DFT results

## Mn2AlB2 MAB phase in Cmmm, -1% uniaxial strain along [100]
r2SCAN results
average DOS within approximately ±0.2 eV of the Fermi level: 0.313 states/eV per atom
spin polarization near E<sub>F</sub>: 69.24 %
max. atomic spin moment m<sub>s</sub>: 0.540 μ_B
E(ε) − E(0): 1.021 meV/atom
σ<sub>uniaxial</sub> (tensile > 0): -3.791 GPa
expt.: unstrained Mn2AlB2 (Cmmm): ordered moment = 0.71 μB (for Mn, 1.6 K, neutron powder diffraction)

## PdGeTe in Pmn21
WC results
average DOS within approximately ±0.2 eV of the Fermi level: 0.370 states/eV per atom